DFT results

Cs$_{2}$PdC$_{2}$ (cesium palladium carbide) (P-3m1, No. 164), under 1 GPa / GGA-PBE (remark: without LO-TO splitting) / highest Γ-point phonon frequency 1830 cm-1 [lab value: Cs2PdC2 (P-3m1) at ambient pressure: highest zone-centre phonon = 1841 cm⁻¹ (powder, Raman)]
InP (indium phosphide), (001)-plane biaxial strain: +1% / rev-vdW-DF2 / atomic volume 26.3 Å3/atom [lab value: unstrained InP (F-43m): volume = 25.41 Å³/atom (diffraction)]